With RPBE, we obtain for rhombohedral scandium manganese oxide ScMnO₃ (R3̄c, No. 167) (remark: doubtful: it includes the strain energy of another functional's geometry) an E_f of -2.43 eV per atom. Calculations on tetragonal cadmium tin sulfide CdSnS₂ (P4/nmm, No. 129) (at 2 GPa) with LDA yield an average DOS within approximately ±0.2 eV of the Fermi level of 0.177 states/eV per atom. Calculations on Al4PAs2Sb (Cm) with PBEsol (remark: doubtful) yield a mean high-frequency relative permittivity of 9.968 and an orientationally averaged refractive index in the long-wavelength limit of 3.157. Calculations on tetragonal O₂Si (P4₁2₁2, No. 92) (at 4 GPa) with PBE yield a theoretical lowest direct bandgap of 5.677 eV. Measurements on O2Si (P42/mnm) at ambient pressure find an optical gap of 8.75 eV (single crystal, 290 K, optical absorption threshold). With HSE03, we obtain for monoclinic magnesium cadmium zinc oxide MgCdZnO₃ (Cm, No. 8) (+3% shear, axes [010] and [001]) a theoretical band gap of 2.18 eV. With HSE06@PBE, we obtain for alpha-Ga₂O₃ (+2% isotropic strain within the (0001) plane) a theoretical band gap of 3.99 eV. When unstrained Ga2O3 (α, corundum, R-3c) is measured, the band gap is 5.1 eV. Calculations on orthorhombic titanium nickel germanide TiNiGe₂ (Pmn2₁, No. 31) (ε_[100] = -0.75%, uniaxial) with PBEsol yield an average DOS within approximately ±0.2 eV of the Fermi level of 0.421 states/eV per atom, an elastic strain energy of 0.461 meV per atom and a longitudinal stress in uniaxial tension (+) or compression (−) of -1.186 GPa. With PET-OMat-S+D3(BJ) (machine-learned potential), we obtain for W4Se7Te (Cm) (+2.4% biaxial strain in the (100) plane, other dimensions held) an elastic strain energy of 15.37 meV per atom and an average of the two in-plane principal stresses (tension taken as positive) of 4.763 GPa. With PBEsol, we obtain for Sc5In2N7 (Immm) (Immm order with 29% unlike pairs) a calculated density of 5.651 g/cc, an average nearest-neighbor distance of 2.240 angstrom, a unit cell dimension a of 3.210 angstrom, a b lattice parameter of 4.525 angstrom and a lattice parameter c of 22.35 angstrom. With WC, we obtain for tetragonal strontium oxide SrO (P4/nmm, No. 129) a theoretical band gap of 3.14 eV. As measured, SrO (Fm-3m) has a band gap of 5.8 eV. With r2SCAN, we obtain for rock-salt CsF (Fm-3m) (at 3 GPa) a hole conductivity effective mass (directional harmonic mean) of 1.651 m₀. Calculations on trigonal ordered W₀.₅Mo₀.₅N (P3m1, No. 156) (+1% isotropic strain within the (101̄0) plane) with PBE yield an average DOS within approximately ±0.2 eV of the Fermi level of 0.693 states/eV per atom, an elastic strain energy of 3.379 meV per atom and an average of the two in-plane principal stresses (tension taken as positive) of 4.664 GPa.